Simulation summary

Within rev-vdW-DF2, PbZrO3 (space group P4mm) is found to have a volume of 15 A^3/atom. As measured, PbZrO3 (Pbam) has a volume of 14.27 Å³/atom (100 K, diffraction).
Ba1 Mg2 Pb2 (space group P4/nmm) (+1.5% (001) biaxial strain, out-of-plane dimension fixed) was studied in PET-OMat-S (machine-learned potential), where its total energy per atom referenced to zero strain equals 3.035 meV atom⁻¹ and its direction-averaged in-plane stress σ_ip (positive for tension) equals 0.993 GPa.
Within LDA, Al3 As4 B1 (space group Amm2) is found to have a computed band gap of 0.4 eV.
Within r²SCAN, Gd2O3 (gadolinium oxide) (space group P-4m2) is found to have a volume of 16 A^3/atom. Experiment gives Gd2O3 (Ia-3) a volume of 15.80 Å³/atom (293 K, diffraction).